{"formula": "zinc indium gallium selenide ZnInGaSe4", "sg": "No. 82", "xc": "DD-RSH-CAM", "computed band-gap energy [eV]": 2.27}
{"formula": "Sn3S2Se4", "sg": "P3m1", "case": "+0.5% uniaxial strain along [0001]", "xc": "DD-RSH-CAM", "computed band-gap energy [eV]": 1.49}
{"formula": "LiNbIrIn intermetallic", "sg": "No. 216", "xc": "DFT-HSE06", "computed band-gap energy [eV]": 1.12}
{"formula": "CdCa2SO6", "sg": "No. 148", "xc": "DFT-PBEsol", "computed band-gap energy [eV]": 2.11}
{"formula": "ordered Ga0.5Al0.5N", "sg": "No. 156", "xc": "PBE0@PBE", "computed band-gap energy [eV]": 4.89}
{"formula": "LaMgAuAg intermetallic", "sg": "No. 160", "xc": "DFT-HSE06", "computed band-gap energy [eV]": 0.00}
{"formula": "Mg3Cd3Se5Te", "sg": "No. 156", "xc": "DFT-HSE06", "computed band-gap energy [eV]": 1.80}
{"formula": "lithium silver aluminum oxide LiAg2Al3O6", "sg": "No. 12", "case": "same cell size and shape as LiAg2Ga3O6", "xc": "DFT-HSE06", "computed band-gap energy [eV]": 3.09}
{"formula": "indium sulfide InS", "sg": "No. 12", "xc": "MGGAC", "computed band-gap energy [eV]": 1.66, "measured": "InS (β, orthorhombic, Pnnm): band gap = 2.07 eV (indirect)"}
{"formula": "Ir2SbAsSe2", "sg": "No. 4", "xc": "DFT-HSE06", "computed band-gap energy [eV]": 1.74}
{"formula": "Ga2SrB2O7", "sg": "No. 155", "xc": "WC", "computed band-gap energy [eV]": 4.02}
{"formula": "ordered WNbS2Te0.5Se1.5", "sg": "No. 6", "xc": "DFT-HSE06", "computed band-gap energy [eV]": 0.00}
{"formula": "As5P3", "sg": "No. 156", "case": "+2% strain applied along the [11-20] axis", "xc": "N12", "computed band-gap energy [eV]": 0.00}
{"formula": "stannite SnCdCu2Se4", "sg": "No. 121", "xc": "r²SCAN+D3(BJ)", "computed band-gap energy [eV]": 0.00, "measured": "band gap = 0.89 eV"}
{"formula": "KTlTeSe4", "sg": "Cm", "case": "+0.8% biaxial strain in the (001) plane", "xc": "MN12-SX", "computed band-gap energy [eV]": 1.52}
{"formula": "calcium fluoride CaF2", "sg": "No. 62", "xc": "DFT-PBEsol", "computed band-gap energy [eV]": 7.71, "measured": "CaF2 (Fm-3m): band gap = 12.0 eV"}
{"formula": "Cu3Ir4Pb2 intermetallic", "sg": "No. 164", "xc": "DFT-HSE06", "computed band-gap energy [eV]": 0.00}
{"formula": "B2PSb", "sg": "R3m", "xc": "DFT-r2SCAN", "computed band-gap energy [eV]": 0.52}
{"formula": "Al2SSe2", "sg": "No. 109", "case": "same cell size and shape as Ga2SSe2", "xc": "DFT-HSE06", "computed band-gap energy [eV]": 3.63}
{"formula": "Pt2ZrS2Se4", "sg": "No. 156", "xc": "vdW-DF2", "remark": "doubtful: the gap is so narrow that the bands may be crossed or inverted", "computed band-gap energy [eV]": 0.13}
{"formula": "BN", "sg": "F-43m", "case": "+1.6% biaxial strain in the (110) plane", "xc": "DFT-PBEsol", "computed band-gap energy [eV]": 4.13, "measured": "unstrained BN (cubic, F-43m): band gap = 6.2 eV (indirect)"}
{"formula": "InYSSe", "sg": "No. 160", "xc": "DFT (LDA)", "computed band-gap energy [eV]": 0.53}
{"formula": "strontium lead selenide Sr3PbSe4", "sg": "No. 123", "case": "+0.5% (001) biaxial strain", "xc": "r²SCAN+rVV10", "computed band-gap energy [eV]": 1.60}
{"formula": "In4PNSb2", "sg": "No. 38", "xc": "AM05", "computed band-gap energy [eV]": 0.00}